{"compound": "rhombohedral antimony", "method": "r²SCAN+D3", "a [Å]": 4.321, "unit-cell parameter c [Å]": 11.317, "observed": "a = 4.307, c = 11.273 Å (A7, 299 K)"}
{"compound": "CsIO3", "space_group": "R3m", "method": "LAK", "a [Å]": 6.648, "unit-cell parameter c [Å]": 8.164, "observed": "a = 6.605 Å"}
{"compound": "Ga2Y", "space_group": "#191", "method": "revPBE", "a [Å]": 4.248, "unit-cell parameter c [Å]": 4.145, "observed": "a = 4.2, c = 4.1 Å"}
{"compound": "B5BaKO9", "space_group": "#14", "method": "DFT-LDA", "a [Å]": 6.604, "cell parameter along the b axis [Å]": 14.234, "unit-cell parameter c [Å]": 8.278, "unit-cell angle β [deg]": 104.71}